First-principles data

Formula; Space group; System; Theory; Remark; Result; measured
BeCu₂PbTe₄; I-4, tetragonal; -; rSCAN; -; DOS within ~0.2 eV of EF 0.251 states/eV per atom; -
KSe₂Tl; I4/mcm, tetragonal; -; r²SCAN; -; ΔHf -0.81 eV/atom; -
ordered KBa₀.₅Sr₀.₅Sb; P-4m2, tetragonal; -; r²SCAN; -; static εr 9.0; -
Cl₃Rb; R-3m, rhombohedral; -; r²SCAN; without LO-TO splitting; maximum zone-center phonon frequency (no LO-TO splitting) 270 1/cm; -
HKRb₂Te; P4/mmm, tetragonal; -; SevenNet-l3i5 (machine-learned potential); -; wavenumber of the lowest-lying optical phonon at the Brillouin zone centre (negative if imaginary) 33.07 1/cm; -
Au₃Ru; Pm-3m, cubic; -; PET-OMat-S (machine-learned potential); -; compression modulus 142 GPa; -
Au4H4SeS3; Cm; -0.8% biaxial strain in the (100) plane; rVV10; -; mean atomic volume 19.2 Å³/atom; -
ordered Sn₀.₂₅Si₀.₂₅Ge₀.₅; Fmm2, orthorhombic; +3% biaxial strain in the (010) plane; GGA-PBEsol; -; mean atomic volume 26.9 Å³/atom; -
ordered Mg₀.₇₅Zn₀.₂₅Te; R-3m, rhombohedral; -; r²SCAN; -; mean atomic volume 25.7 Å³/atom; -
F₆HgInMo; P312, trigonal; on the lattice of MoZnInF6; HSE06; -; net magnetization 0.33 μB/atom; -
ordered In₀.₂Ga₀.₈P₀.₈Sb₀.₂; R3m, rhombohedral; -; GGA-PBEsol; -; "shear modulus (VRH average) 39.47 GPa; VRH Young's modulus 99.84 GPa; elastic constant C11 128.4 GPa; elastic constant C12 44.63 GPa; elastic constant C13 35.82 GPa; elastic constant C33 147.7 GPa"; -
Mn₂OsSi; Pmmm, orthorhombic; -; GGA-PBEsol; doubtful; mean atomic volume 11.9 Å³/atom; -
Au₂InScSi₂; P-6m2, hexagonal; -; LDA; -; mean atomic volume 17.5 Å³/atom; -
FeGa₁₂Ru₃; Amm2, orthorhombic; -; LAK; -; calculated energy band gap 0.73 eV; -
In₃Zr₄; P6/mmm, hexagonal; -; HSE03; -; calculated energy band gap 0.00 eV; -
MgO₄Sn₃; Amm2, orthorhombic; -; r²SCAN; -; effective mass of electrons 0.31 m_0; -
hexagonal yttrium disilicide; -; +3.6% uniaxial strain along [1-100]; r²SCAN; -; "unit-cell parameter a 4.147 Å; cell parameter along the c axis 4.014 Å; density 4.207 g/cc; average nearest-neighbor distance 2.569 Å; smallest first-neighbour distance of yttrium 3.038 Å; longest center-to-vertex distance in the Y coordination polyhedron 3.187 Å"; "unstrained YSi2 (AlB2 type, P6/mmm): a = 3.85, c = 4.14 Å; unstrained YSi2 (hexagonal, P6/mmm): density = 4.265 g/cm³ (X-ray)"
CsCuCl2; P4/nmm; -; GGA-PBEsol; -; ΔHf -1.21 eV/atom; -
LiAlS2; I-42d; -; r²SCAN; -; mean atomic volume 19.8 Å³/atom; -
trichromium silicide (Cr₃Si); Fm-3m, cubic; +1.6% uniaxial strain along [001]; LDA; doubtful; wavenumber of the lowest-lying optical phonon at the Brillouin zone centre (negative if imaginary) 167.5 1/cm; -
Mn2CoZn; P4mm; at 5 GPa; LAK; -; calculated energy band gap 0.00 eV; -
Mg₃Se₂Te; Imm2, orthorhombic; -; r²SCAN; -; "wavenumber of the lowest-lying optical phonon at the Brillouin zone centre (negative if imaginary) 62.91 1/cm; ε∞ (isotropic average) 4.537; n∞ (orientational average) 2.130"; -
InGaAl2Sb4; P-42m; -; GGA-PBEsol; -; "polycrystalline transverse sound velocity 2.331 km s⁻¹; Debye temperature derived from elastic moduli 248.1 K"; -
Ni3Sb; Pm-3m; -; r²SCAN; -; mean atomic volume 12.6 Å³/atom; Ni3Sb (Pmmn): volume = 13.02 Å³/atom (diffraction)
CoPt₃; C2/m, monoclinic; +2.4% biaxial strain in the (001) plane; r²SCAN; -; "DOS within ~0.2 eV of EF 0.909 states/eV per atom; mean carrier speed at the Fermi energy 3.801 10⁵ m/s; spin polarization near EF -39.64 %; largest local magnetic moment (spin contribution) 2.266 μB; strain energy 15.82 meV atom⁻¹; half-trace of the in-plane stress tensor (compression negative) 7.160 GPa"; unstrained CoPt3 (Cu3Au type, Pm-3m): ordered moment = 1.64 μB (for Co, atomically ordered)
Bi₂GeTe₄; R3m, rhombohedral; -; optB88-vdW; -; ΔHf -0.18 eV/atom; Bi2GeTe4 (R-3m): formation enthalpy = -114 kJ/mol
N₃Ti₂Zr; P-6m2, hexagonal; -; GGA-PBEsol; -; mean atomic volume 10.1 Å³/atom; -
GaLa₂SbTe₆; Cm, monoclinic; -; HSE06+D3(BJ); -; effective mass of electrons 0.43 m_0; -
cadmium metavanadate (CdV₂O₆); C2/m, monoclinic; -; GGA-PBEsol; -; ΔHf -2.16 eV/atom; -
Pb3CdS2Se2; R3m; -; SevenNet-0 (machine-learned potential); -; mean atomic volume 26.8 Å³/atom; -
Br₆Ga₂Pb; R3, rhombohedral; -4.5% biaxial strain in the (0001) plane, other dimensions held; HSE06+D3; -; "calculated minimum direct band gap 3.635 eV; strain energy 12.10 meV atom⁻¹; half-trace of the in-plane stress tensor (compression negative) -1.294 GPa"; -
CsLiCl2; P4/nmm; -; r²SCAN; -; mean atomic volume 28.4 Å³/atom; -